Computed values

Formula	Space group	System	lab value	Functional	Remark	Result
hexagonal CuSn	#191	+1.2% biaxial strain in the (0001) plane	-	GGA-PBEsol	-	strain perpendicular to the (0001) plane -1.707 %
ScAlN2	P4/mmm	+1.6% biaxial strain in the (110) plane	-	DFT-LDA	-	lowest optical-branch frequency at the BZ center (negative for an imaginary mode) 105.8 cm-1
InTaSe4	P-6m2	at 2 GPa	-	r2SCAN+D3(BJ)	-	computed band gap 0.00 eV
tetragonal Ga₄NP₃	#115	-	-	revPBE+D3(BJ)	-	V/N 18.0 Å^3/atom
W	Im-3m	-	volume = 15.85 Å³/atom (diffraction)	DFT-LDA	-	V/N 15.5 Å^3/atom
monoclinic ordered Na₀.₅Li₀.₅AgIn₂S₄	#5	+4.5% biaxial strain in the (001) plane	-	CHGNet 0.3.0+D3(BJ) (machine-learned potential)	-	V/N 24.2 Å^3/atom
cubic TaNiSi	#216	-	-	PET-OMat-S (machine-learned potential)	-	B0 197 GPa
hexagonal ScNi₅	#191	+1.2% biaxial strain in the (10-10) plane	unstrained ScNi5 (P6/mmm): a = 4.69, c = 3.887 Å (diffraction)	GGA-PBE	-	c-axis length 4.011 Å; density 7.157 g/cm3; mean nearest-neighbor separation 2.442 Å; minimum first-shell distance around Ni 2.365 Å; maximum first-shell bond length around nickel 2.434 Å; strain perpendicular to the (10-10) plane -0.924 %
CdSeMoO₆	-	ultrathin sheet, +3% biaxial strain in its plane	-	WC	-	electron affinity (EA) 5.61 eV
trigonal Al₃BN₄	#156	-	-	HSE06@PBE	-	computed lowest direct band-gap energy E_dir 5.454 eV
tetragonal ordered Hf₀.₇₅Zr₀.₂₅Se₂	#111	-	-	GGA-PBEsol	doubtful	mh* (harmonic average over directions) 0.741 mₑ
rhombohedral yttrium monoaluminate	#167	+0.5% biaxial strain in the (0001) plane	-	MACE-MPA-0 (machine-learned potential)	-	energy relative to the unstrained structure 0.763 meV/atom; average in-plane normal stress (+ tensile, − compressive) 2.341 GPa